First-principles data

Lu1 Sn1 Ti1 (space group P4/nmm, tetragonal) | HSE06 | mean atomic volume 23.1 Å3/atom
H2 Rb1 Si1 (space group C2, monoclinic) | PET-OMAD-S (machine-learned potential) | mean atomic volume 23.3 Å3/atom
Al3 Hf2 Ir3 Mg3 Ti1 (space group Imm2, orthorhombic) | r²SCAN | mean atomic volume 15.9 Å3/atom
Nb1 Pt2 (space group Immm, orthorhombic) | PET-OMat-S (machine-learned potential) | mean atomic volume 16.2 Å3/atom [experiment: volume = 15.60 Å³/atom (diffraction)]